Simulation summary

compound & space group & system & theory & remark & computed band gap [eV] & experiment \\
\hline
CoPt2Cu4 & Immm & (100) surface, 4.0 Å film & PBEsol+DMFT & - & 0.00 & - \\
MoN$_{2}$V & P$\bar{6}$m2, hexagonal & (11$\bar{2}$0)-oriented surface, d$_{slab}$ = 7.0 Å & HSE12s & - & 0.00 & - \\
PbSSe$_{2}$Sn$_{2}$ & I4/mmm, tetragonal & (110)-oriented surface, d$_{slab}$ = 14.8 Å & HSE06 & - & 0.41 & - \\
InSSeZr & R3m, rhombohedral & (11$\bar{2}$0)-oriented surface, d$_{slab}$ = 7.2 Å & SCAN+rVV10 & - & 0.00 & - \\
Cu$_{2}$Se$_{4}$SnTl$_{2}$ & Fmm2, orthorhombic & - & SOGGA & doubtful: the gap is so narrow that the bands may be crossed or inverted & 0.07 & - \\
Ti3Ag3S8 & R-3m & - & HISS+SOC & - & 0.00 & - \\
Al$_{2}$GaHf$_{3}$PdRh$_{2}$ & Amm2, orthorhombic & (010)-oriented surface, d$_{slab}$ = 6.2 Å & HSE06 & - & 0.00 & - \\
GaH$_{6}$K$_{2}$Na & Fm$\bar{3}$m, cubic & - & HSE06 & - & 1.98 & - \\
CdAs2 & P41212 & (001) surface, 20.6 Å film & HISS & - & 1.94 & bulk CdAs2 (tetragonal, I4122): band gap = 1.0 eV \\
As$_{5}$BGa$_{2}$In$_{2}$ & Cm, monoclinic & - & HSEsol & - & 0.76 & - \\
In3NAsSb & Cm & (010) surface, 6.1 Å film & PBEsol & - & 0.60 & - \\
SnS & P212121 & (010) surface, 14.8 Å film & HSE06 & - & 1.60 & bulk SnS (Pnma): band gap = 1.01 eV (powder, diffuse reflectance spectroscopy) \\